Computed values

WC gives Co2CuAu3In6 (space group P2/m, no. 10) (remark: doubtful) a total magnetic moment per atom of 0.1 μB/atom. GGA-PBEsol gives Ni4SiGeO8 (space group F-43m, no. 216) (remark: doubtful) a total magnetic moment per atom of 0.6 μB/atom. GGA-PBE gives a (11-20) slab of CdNiO2 (space group P3m1, no. 156) (9.8 Å slab) a total magnetic moment per atom of 0.5 μB/atom. GGA-PBE gives CoPt2Ni (space group Pmmm, no. 47) a total magnetic moment per atom of 0.8 μB/atom. GGA-PBE predicts that a (110) slab of Ru2FeSn (space group Fm-3m, no. 225) (6.5 Å slab) has a total magnetic moment per atom of 0.9 μB/atom. revPBE gives a (111) thin film of Ni3Fe (thickness ≈ 10 Å) a total magnetic moment per atom of 1.2 μB/atom. DFT-LDA predicts that Cu2Sb-type MnAlGe (space group P4/nmm) has a total magnetic moment per atom of 0.5 μB/atom. Experimentally, MnAlGe (P4/nmm) has a saturation moment per atom of 0.567 μB (Cu2Sb type, spontaneous moment). AM05 predicts that a (10-10) thin film of Ru (ruthenium metal) (approx. thickness 12 Å, Fe instead of the outermost Ru) has a total magnetic moment per atom of 0.5 μB/atom. GGA-PBE predicts that KFe2As2 (space group I4/mmm, no. 139) has a total magnetic moment per atom of 0.3 μB/atom. GGA-PBE predicts that CeFeSi (space group P4/nmm) has a total magnetic moment per atom of 0.1 μB/atom. GGA-PBEsol predicts that a (110) slab of fcc cobalt (6.2 Å slab) has a total magnetic moment per atom of 1.7 μB/atom. GGA-PBEsol gives a (0001) slab of ReFe3 (space group P63/mmc, no. 194) (8.1 Å slab) a total magnetic moment per atom of 0.5 μB/atom. GGA-PBEsol predicts that a (110) slab of CoPd2Ni2 (space group I4mm, no. 107) (5.6 Å slab) has a total magnetic moment per atom of 0.8 μB/atom. GGA-PBEsol gives a (101) slab of CaCo2As2 (space group I4/mmm, no. 139) (7.4 Å slab) a total magnetic moment per atom of 0.0 μB/atom. DFT-LDA gives MnFe3 (space group Cmmm, no. 65) a total magnetic moment per atom of 1.7 μB/atom. r²SCAN0 gives Co2NiCl5Br (space group Cm, no. 8) a total magnetic moment per atom of 0.9 μB/atom. GGA-PBEsol gives IrCo2Pt (space group I-4m2, no. 119) (remark: doubtful) a total magnetic moment per atom of 0.9 μB/atom. DFT-LDA gives MgFeB4 (space group P6/mmm, no. 191) a total magnetic moment per atom of 0.4 μB/atom. GGA-PBEsol gives a (110) slab of Co3Fe2Ni (space group Pmm2, no. 25) (8.1 Å slab) a total magnetic moment per atom of 1.8 μB/atom. HSEsol gives CoCl2 (cobalt dichloride) (space group P-3m1, no. 164) a total magnetic moment per atom of 1.0 μB/atom. r²SCAN+rVV10 gives the (10-10) surface of CoPd (space group R-3m) (6.2 Å film) a total magnetic moment per atom of 1.2 μB/atom. GGA-PBEsol predicts that a (001) slab of marcasite iron ditelluride (3.8 Å slab) has a total magnetic moment per atom of 0.5 μB/atom. LAK gives ScTiAl2O6 (space group R3, no. 146) a total magnetic moment per atom of 0.1 μB/atom. RPBE gives a (110) slab of MoCoSi (space group F-43m, no. 216) (7.8 Å slab) a total magnetic moment per atom of 0.0 μB/atom. GGA-PBEsol predicts that a (11-20) slab of CoAl2 (space group P-3m1, no. 164) (6.9 Å slab) has a total magnetic moment per atom of 0.3 μB/atom. PW91 predicts that a (0001) thin film of Ru2Ir (around 13 Å thick, {111} surface in the parent cubic setting, substitutional Fe on the outermost Ru sites) has a total magnetic moment per atom of 0.9 μB/atom. AM05 predicts that K2ReICl5 (space group I4mm, no. 107) has a total magnetic moment per atom of 0.3 μB/atom. rev-vdW-DF2 predicts that beta-iron monoboride (space group Pnma, no. 62) has a total magnetic moment per atom of 0.6 μB/atom. In experiments on it, the net moment is 0.55 μB/atom (from magnetic isotherms, on a polycrystal). GGA-PBEsol predicts that a (100) slab of ZrTiCoSi2 (space group I-4m2, no. 119) (5.6 Å slab) (remark: doubtful) has a total magnetic moment per atom of 0.2 μB/atom. GGA-PBE gives IrCoAl2 (space group P4/mmm, no. 123) a total magnetic moment per atom of 0.1 μB/atom. rSCAN predicts that TiHfZrNbO8 (space group Pmmm, no. 47) has a total magnetic moment per atom of 0.0 μB/atom. GGA-PBEsol predicts that La3Ti2AlO9 (space group P-3m1, no. 164) has a total magnetic moment per atom of 0.1 μB/atom.